DFT results

chalcopyrite CuTlTe2, (001) in-plane biaxial strain of -1.5%, no out-of-plane cell relaxation | PET-MAD-S 1.6 (machine-learned potential) | wavenumber of the lowest-lying optical phonon at the Brillouin zone centre (negative if imaginary) 40.86 1/cm
Rb4HClBr2 (P2/m) | N12-SX | theoretical band gap 4.48 eV
orthorhombic ordered GaAs0.25Sb0.75 (Pmm2, No. 25) | PET-OMat-S (machine-learned potential) | volume 28.4 Å³/atom
hexagonal intermetallic Zr5Zn (P-62m, No. 189), +2.25% shear deformation between [1-100] and [11-20] | HSE06 hybrid DFT (remark: without LO-TO splitting) | top zone-centre optical mode 206 1/cm
tetragonal BaLaS2F (P4/nmm, No. 129), -0.5% (100) biaxial strain | revPBE0 | wavenumber of the lowest-lying optical phonon at the Brillouin zone centre (negative if imaginary) 16.00 1/cm
Sc2SbS (R-3m) | GGA-PBEsol | volume 20.4 Å³/atom
orthorhombic intermetallic TiNb5 (Cmmm, No. 65), pressurized to 5 GPa | GGA-PBEsol | DOS near EF (about ±0.2 eV) 1.509 states/eV per atom
tetragonal YRhBC (P4/nmm, No. 129) | HSE06 hybrid DFT | E_form -0.64 eV atom⁻¹
tetragonal GePdNi2Si2 (P4mm, No. 99) | SCAN | theoretical band gap 0.00 eV
triclinic Sb2SnSe5 (P1, No. 1), (001) in-plane biaxial strain of -2.4%, no out-of-plane cell relaxation | evGW@r2SCAN | theoretical minimum direct band gap 2.605 eV
MgNiGa (I4mm) | HISS | wavenumber of the lowest-lying optical phonon at the Brillouin zone centre (negative if imaginary) 162.3 1/cm
orthorhombic SiC (Imm2, No. 44), pressurized to 16 GPa | GGA-PBEsol | volume 10.5 Å³/atom; vs observed: SiC (R3m) at ambient pressure: volume 10.33 Å³/atom (diffraction)
Na2PtI6 (R-3) | PET-OMat-S+D3(BJ) (machine-learned potential) | wavenumber of the lowest-lying optical phonon at the Brillouin zone centre (negative if imaginary) 38.22 1/cm
Hf4N (Pm-3m) | SCAN | DOS near EF (about ±0.2 eV) 0.820 states/eV per atom
rhombohedral RbZn4P3 (rubidium zinc phosphide) (R-3m, No. 166) | GGA-PBEsol | ρ_calc 4.577 g cm⁻³ | mean nearest-neighbour distance 2.490 Å | lattice parameter a 3.997 Å | cell parameter along the c axis 34.61 Å | average Rb-site bond length (18 nearest neighbors) 3.686 Å
Sr2TlInBr2Cl4 (P1) | MACE-MPA-0 (machine-learned potential) | polycrystalline transverse sound velocity 1.309 km s⁻¹ | Debye temperature ΘD from the average sound velocity 131.3 K
beta-Y2Si2O7 (C2/m), -1% biaxial strain in the (001) plane | HISS | theoretical band gap 7.60 eV
triclinic ordered Sr0.5Ca0.5Sb2 (P-1, No. 2), +0.5% (001) biaxial strain | r2SCAN+rVV10 (remark: doubtful) | DOS near EF (about ±0.4 eV) 0.253 states/eV per atom
InGa4As2P3 (R3m) | r2SCAN meta-GGA | harmonic mean of the directional hole effective masses 0.191 m_0
tetragonal BaAg3Ge (barium silver germanide) (I4mm, No. 107) | HSE06 hybrid DFT | wavenumber of the lowest-lying optical phonon at the Brillouin zone centre (negative if imaginary) 10.10 1/cm
orthorhombic Ba2Cl5 (barium chloride) (Ibam, No. 72) | SOGGA | DOS near EF (about ±0.4 eV) 0.203 states/eV per atom
monoclinic Hf3TeS2H3Br3 (Cm, No. 8) | rev-vdW-DF2 (remark: doubtful) | electron band mass 0.66 m_0
tetragonal intermetallic ScAuAg (I4mm, No. 107) | GGA-PBEsol | single-crystal elastic constant C13 86.23 GPa | single-crystal elastic constant C33 219.8 GPa | single-crystal elastic constant C44 59.50 GPa | Drude plasma energy ħω_p averaged over directions 4.431 eV | basal-plane Drude plasma energy ħω_p 4.612 eV | Drude plasma energy ħω_p along the c axis 4.043 eV
ErPtP (F-43m) | SOGGA11 | wavenumber of the lowest-lying optical phonon at the Brillouin zone centre (negative if imaginary) 115.7 1/cm
rhombohedral Na2SnGeI6 (R3, No. 146) | r2SCAN meta-GGA | E_form -0.96 eV atom⁻¹
LiNbO3-type LiTaO3, uniaxial strain ε = -1.5% along [0001] | DD-PBE0 | theoretical band gap 5.82 eV; vs observed: unstrained LiTaO3 (R3c): band gap 4.8 eV
Zr5Al (Cmmm) | r2SCAN meta-GGA (remark: without LO-TO splitting) | top zone-centre optical mode 249 1/cm
tetragonal Co2HfSi2 (cobalt hafnium silicide) (I4/mmm, No. 139), +2.4% shear deformation between [100] and [001] | HISS | theoretical band gap 0.00 eV
tetragonal In (I4/mmm, No. 139), uniaxial strain ε = -1% along [001] | HISS | theoretical band gap 0.00 eV; vs observed: unstrained In (I4/mmm): band gap 0 eV (a metal, no gap)
tetragonal intermetallic Ti3Au (P4/mmm, No. 123), -1% (001) biaxial strain | HSE12s (remark: without LO-TO splitting) | top zone-centre optical mode 271 1/cm
trigonal W2MoS5Te (P3m1, No. 156) | HSE06+D3(BJ) | theoretical band gap 0.64 eV
tetragonal intermetallic Sc2HfLi (P4/mmm, No. 123) | r2SCAN meta-GGA | DOS near EF (about ±0.2 eV) 1.168 states/eV per atom | mean carrier speed at the Fermi energy 2.224 10⁵ m/s